compound, space group, system, theory, remark, highest Γ-point phonon frequency [1/cm], experimental value
orthorhombic PtAu5, No. 65, -1.2% (100) biaxial strain, SevenNet-l3i5 (machine-learned potential), without LO-TO splitting, 127, -
tetragonal Rb2Li2OBr2, No. 139, -, MACE-MPA-0 (machine-learned potential), without LO-TO splitting, 404, -
monoclinic ZrS3, No. 11, uniaxially strained by +3% along [010], GFN1-xTB (tight binding), doubtful: it relaxed to a cell whose proportions differ from the given one's by over 8%; without LO-TO splitting, 473, "unstrained ZrS3 (P21/m): highest zone-centre phonon = 529 cm⁻¹ (298 K, Ag mode, Raman)"
CdSb2PbO6, R3, -, PBEsol, without LO-TO splitting, 608, -
monoclinic PbSn2ZnS4, No. 8, +3% (100) biaxial strain, PBEsol, without LO-TO splitting, 309, -
rhombohedral BaNiF6, No. 148, -, PBEsol, without LO-TO splitting, 654, -
tetragonal AgIrZn2, No. 119, -, PET-OMat-S (machine-learned potential), without LO-TO splitting, 185, -
hexagonal YAg2Al3, No. 191, -, MACE-MPA-0 (machine-learned potential), without LO-TO splitting, 361, -
tetragonal GaAs, No. 136, +2.4% (001) biaxial strain, GFN1-xTB (tight binding), without LO-TO splitting, 219, unstrained GaAs (F-43m): highest zone-centre phonon = 268.2 cm⁻¹ (far-infrared ellipsometry)
rhombohedral Cd4HgS4Se, No. 160, -, HSE06, without LO-TO splitting, 293, -
orthorhombic Mg3HgSe4, No. 65, -, SevenNet-0 (machine-learned potential), without LO-TO splitting, 254, -
TaGaSeCl4, C2, -3% uniaxial strain along [100], r2SCAN+rVV10, without LO-TO splitting, 364, -
tetragonal In4N2PAs, No. 82, "under biaxial strain of +3% in the (001) plane, other dimensions fixed", PET-OMAD-S (machine-learned potential), without LO-TO splitting, 464, -
Zr4C2SSe, P-6m2, -, MACE-MPA-0 (machine-learned potential), without LO-TO splitting, 463, -
orthorhombic Ti2Rh4SiGe, No. 65, +0.75% (001) biaxial strain, PBEsol, without LO-TO splitting, 360, -
rhombohedral SrLa2SnO6, No. 148, -, r2SCAN, without LO-TO splitting, 625, -